[HSE06] MgCd2Hg2Se5 (I-4m2), -3.6% uniaxial strain along [110]: cell volume per atom = 28.4 Å^3/atom
[PBEsol] ordered Ba0.5Ca0.5AuAs0.25P0.75 (No. 8): cell volume per atom = 22.8 Å^3/atom
[MS-PBEl] SnVMg (No. 129), at 4 GPa: cell volume per atom = 18.6 Å^3/atom
[PET-MAD-S 1.6 (machine-learned potential)] SnNi3 (No. 139), -2% biaxial strain in the (110) plane: cell volume per atom = 12.3 Å^3/atom; vs observed: unstrained SnNi3 (Fm-3m): volume 13.37 Å³/atom (diffraction)
[PBEsol] Zr2Hf (No. 191), -1.5% biaxial strain in the (0001) plane: cell volume per atom = 21.3 Å^3/atom
[PBEsol] NaBC (No. 194), -1.5% biaxial strain in the (0001) plane: cell volume per atom = 9.2 Å^3/atom
[PBEsol] InAl3P3Bi (P3m1), at 4.5 GPa: cell volume per atom = 22.7 Å^3/atom
[r²SCAN0] AlIn2BAs4 (No. 38), +0.75% biaxial strain in the (001) plane: cell volume per atom = 22.8 Å^3/atom
[sX-LDA] LiSbTe2 (No. 99): cell volume per atom = 27.2 Å^3/atom
[PBEsol] AlAg2Sr2 (No. 71): cell volume per atom = 26.2 Å^3/atom
[PBEsol] LaYGaGe (Amm2): cell volume per atom = 24.5 Å^3/atom
[r2SCAN] RuTiLiP (No. 216): cell volume per atom = 12.6 Å^3/atom
[LDA] sodium zinc arsenate (No. 82), -1% uniaxial strain along [100]: cell volume per atom = 13.2 Å^3/atom
[r2SCAN] CdHgZn2Se4 (P-42m): cell volume per atom = 25.8 Å^3/atom
[PET-MAD-S 1.6 (machine-learned potential)] GaCu2BSe4 (No. 82): cell volume per atom = 19.3 Å^3/atom
[rVV10] C6Br4O6Ru2 (No. 12), at 2 GPa: cell volume per atom = 17.5 Å^3/atom